[HSE06] CuS3TiTl [Cmcm]: computed band gap = 0.53 eV
[a calculation of effective masses (r2SCAN on HSE06's structure, without spin-orbit coupling)] GaAlP2 [P-4m2]: density-of-states mass of the electrons = 1.12 mₑ, density-of-states mass of the holes = 1.41 mₑ, mean hole mass = 0.51 mₑ, electrons' least distance to the next band, among the states near their edge = 0.00 eV, electron mass in the lightest direction = 0.41 mₑ, electron mass in the heaviest direction = 0.62 mₑ
[r²SCAN] zinc-blende gallium antimonide: electron effective mass = 0.03 electron masses; vs lab value: electron mass 0.042 m_e
[r2SCAN+DMFT at 600 K with a fixed double counting] MnFe7 [Pmmm]: resistivity's change with a tenth of the assumed scattering rate = 9 %, paramagnet's power factor at 600 K by DMFT = 0.0 μW/(cm K²), paramagnet's electronic thermal conductivity at 600 K by DMFT = 18.1 W/(m K)